| Compound | Symmetry | System | Functional | Remark | Result | measured |
|---|---|---|---|---|---|---|
| Sr2Hg4AlInSi2 | C2 | - | r2SCAN+SOC | - | mean atomic volume 23.7 Å³ per atom | - |
| K₂PdH₂ | I4/mmm | - | GGA-PBEsol | - | softest optical mode frequency at q = 0 (negative if unstable) 79.10 cm-1 | - |
| manganese metagermanate ilmenite | - | - | HSE06 | - | softest optical mode frequency at q = 0 (negative if unstable) 157.1 cm-1 | - |
| Sr2Pd | Fm-3m | - | GGA-PBEsol | - | ΔHf -0.39 eV per atom | - |
| Mo₃N | R-3c | in the unit cell of Ti₃N | r²SCAN | - | density of states N(E) averaged over approximately EF ± 0.2 eV 0.702 states/eV per atom | - |
| HfTaSi₂C₄ | P3m1 | - | rMS-RPBEl | - | density of states N(E) averaged over approximately EF ± 0.2 eV 0.372 states/eV per atom | - |
| CGeSi4 | Cm | - | r²SCAN | - | mean atomic volume 16.8 Å³ per atom | - |
| In₂Ga₃AlP₆ | Pmm2 | in the unit cell of In₂Ga₃AlAs₆ | HSE06 | - | theoretical bandgap 1.42 eV | - |
| WMo₈ | I4/mmm | (100) biaxial strain, ε = +2.4% | PET-MAD-S 1.6 (machine-learned potential) | - | softest optical mode frequency at q = 0 (negative if unstable) 95.98 cm-1 | - |
| LiCu3 | R-3m | - | LDA | - | density of states N(E) averaged over approximately EF ± 0.4 eV 0.285 states/eV per atom | - |
| CuAl₆Si₂ | P-62m | - | GGA-PBEsol | - | ΔHf -0.02 eV per atom | - |
| MgCd₂SeTe₂ | Cm | - | r2SCAN+rVV10 | doubtful: it includes the strain energy of another functional's geometry | ΔHf -0.76 eV per atom | - |
| FeNi₃ | I4/mmm | in the unit cell of FePd₃ | r²SCAN | - | density of states N(E) averaged over approximately EF ± 0.2 eV 0.940 states/eV per atom; average Fermi velocity 2.722 10⁵ m/s; spin polarization around the Fermi energy -67.06 %; max. atomic spin moment ms 3.435 Bohr magnetons | unstrained FeNi3 (phase not stated): ordered moment = 2.91 μB (for Fe) |
| Sc₃PtNi₂ | P4/mmm | - | GGA-PBEsol | - | density of states N(E) averaged over approximately EF ± 0.2 eV 0.605 states/eV per atom; polarization-averaged intraband plasma energy 6.322 eV; Drude ħω_p (ab-plane component) 6.400 eV; c-axis Drude plasma frequency 6.162 eV; orientation-averaged ρλ product 7.699 10⁻¹⁶ Ω m²; basal-plane ρλ 7.473 10⁻¹⁶ Ω m² | - |
| B19 TiAu | - | (001) biaxial strain, ε = +0.5% | r2SCAN+rVV10 | doubtful: the average over energy may be far from the value at the Fermi level itself, and can even change the other way | density of states N(E) averaged over approximately EF ± 0.2 eV 0.740 states/eV per atom | - |
| SnIn4Se7 | P-3m1 | - | rVV10 | - | c44 11.07 GPa; Poisson's ratio νH in the Hill approximation 0.323 | - |
| In₆N₅As | P31m | - | GGA-PBEsol | - | mean atomic volume 17.1 Å³ per atom | - |
| As₄O₂Se₃S | P1 | - | PBEsol+D3(BJ) | doubtful: this method may have relaxed the cell to another structure than the given one | CBM effective mass 0.15 m₀ | - |
| ordered GaP₀.₅As₀.₂₅Sb₀.₂₅ | P-4m2 | - | GGA-PBEsol | without LO-TO splitting | maximum zone-center phonon frequency (no LO-TO splitting) 351 cm-1 | - |
| InAl4P3As2 | R3m | at 4.5 GPa | PET-OMAD-S+D3(BJ) (machine-learned potential) | - | mean atomic volume 20.7 Å³ per atom | - |
| Ga₂AlPAs₂ | P3m1 | - | GFN1-xTB (tight binding) | without LO-TO splitting | maximum zone-center phonon frequency (no LO-TO splitting) 363 cm-1 | - |
| Cs2SrCdCl6 | Fm-3m | -1.6% biaxial strain in the (110) plane | HSE06 | - | theoretical bandgap 5.63 eV | - |
| In2GaAs3 | P3m1 | on the lattice of In2GaP3 | MACE-MPA-0 (machine-learned potential) | without LO-TO splitting | maximum zone-center phonon frequency (no LO-TO splitting) 280 cm-1 | - |
| ordered In₀.₆Ga₀.₄P₀.₈Sb₀.₂ | Cm | sheared by +0.75% between the [100] and [010] axes | HSE06 | - | theoretical min. direct gap 1.177 eV; strain energy 0.134 meV atom⁻¹; shear stress 0.228 GPa | - |
| Ba₂CuAu | P6₃/mmc | +1.5% axial strain along [1-100] at fixed cross-section | r²SCAN | without LO-TO splitting | maximum zone-center phonon frequency (no LO-TO splitting) 128 cm-1 | - |
| ordered Mg₀.₂Hg₀.₈Te | I-4m2 | - | MS-B86bl | doubtful: it includes the strain energy of another functional's geometry | ΔHf -0.35 eV per atom | - |
| HfZr3C2N2 | Cmmm | - | HSE06 | - | ΔHf -1.50 eV per atom | - |
| α-SnSe | Pnma | -0.8% uniaxial strain along [100] | LDA | - | mean atomic volume 25.5 Å³ per atom | unstrained SnSe (Fm-3m): volume = 27.27 Å³/atom (diffraction) |
| ordered Cs₀.₅Rb₁.₅KAs | P3m1 | uniaxial [0001] strain of +2% | HSE06 | - | theoretical bandgap 0.50 eV | - |
| Mg₆In₂N | Fm-3m | - | r²SCAN | doubtful | density of states N(E) averaged over approximately EF ± 0.2 eV 0.359 states/eV per atom | - |
| FeGa₂Se₄ | P-42m | - | LDA | not the ground state | softest optical mode frequency at q = 0 (negative if unstable) 71.83 cm-1 | - |
| InAl2PAs2 | P3m1 | +2% uniaxial strain along [0001] | PET-MAD-S 1.6 (machine-learned potential) | - | strain energy 3.558 meV atom⁻¹; uniaxial stress σ (positive in tension) 2.408 GPa | - |